In experiments on InAs0.50Sb0.50 (alloy, zinc blende, F-43m), the band gap is 0.11 eV (film, 5 K, magneto-infrared transmission). When In2AsSb (P3m1) (at 3 GPa) is calculated with B3PW91, the calculated energy band gap is 0.0 eV.
As measured, SiSe2 (phase not stated) has a band gap of 2.4 eV. When SiSe2 (P3221) is calculated with r2SCAN meta-GGA, the calculated energy band gap is 2.0 eV.
As measured, MgTe (β, wurtzite, P63mc) at ambient pressure has a band gap of 3.49 eV (direct). We ran DFT-LDA on wurtzite MgTe (at 1.5 gigapascals) and found that its calculated energy band gap is 2.3 eV.
We ran HSE06 hybrid DFT on α-Ga4GeO8 and found that its calculated energy band gap is 4.2 eV.
We ran PBE0@PBE on ordered MgS0.5Se0.5 (P-4m2) (uniaxial strain ε = +0.5% along [110]) and found that its calculated energy band gap is 4.5 eV.
We ran LDA (VWN) on CdHf5 (P-62m) and found that its calculated energy band gap is 0.0 eV.
Measurements on unstrained Al2SiO5 (andalusite, Pnnm) find a band gap of 9.2 eV (300 K, normal-incidence specular reflectance). When andalusite (Al2SiO5) (ε_biax = -2.25% in the (001) plane) is calculated with mBJ, the calculated energy band gap is 7.2 eV.
We ran HSE06 hybrid DFT on ordered Sn0.25Ge0.5Si0.25 (Cm) (uniaxial strain ε = +3% along [100]) and found that its calculated energy band gap is 0.2 eV.
When Co3NiGe4 (R3) (in the unit cell of Co3NiSi4) is calculated with DFT (PBEsol), the calculated energy band gap is 0.0 eV.
When unstrained Tm (P63/mmc) is measured, the band gap is 0 eV (a metal, no gap). We ran DFT (PBE) on hcp Tm (P63/mmc) (ε_biax = -1.5% in the (0001) plane) and found that its calculated energy band gap is 0.0 eV.
We ran PBEsol0 on SrCdAsI (Pmm2) and found that its calculated energy band gap is 2.2 eV.
In the lab, GeSb4Te7 (amorphous) shows an optical gap of 0.5 eV (film, optical transmission). We ran HSE06@PBE on hexagonal GeSb4Te7 (P-3m1) (remark: doubtful: the step to a band edge, which was taken from another method's bands, may not hold here) and found that its calculated energy band gap is 0.2 eV.
We ran HSE06@PBE on Hg4GeS6 (Cc) (ε_biax = +0.75% in the (001) plane) and found that its calculated energy band gap is 1.1 eV.
When unstrained MgF2 (P42/mnm) is measured, the band gap is 12.2 eV. When rutile MgF2 (P42/mnm) (-1.2% biaxial strain in the (001) plane) is calculated with HSE06 hybrid DFT, the calculated energy band gap is 9.4 eV.
When ordered W0.5Mo0.5SeTe (P3m1) (uniaxial strain ε = -1.6% along [1-100]) is calculated with GW (G0W0@PBE) (remark: doubtful), the calculated energy band gap is 0.9 eV.
When ordered In0.5Ga0.25Al0.25N (Cm) (+1.5% strain along [100], no Poisson relaxation) is calculated with HSE06@PBE, the calculated energy band gap is 1.5 eV.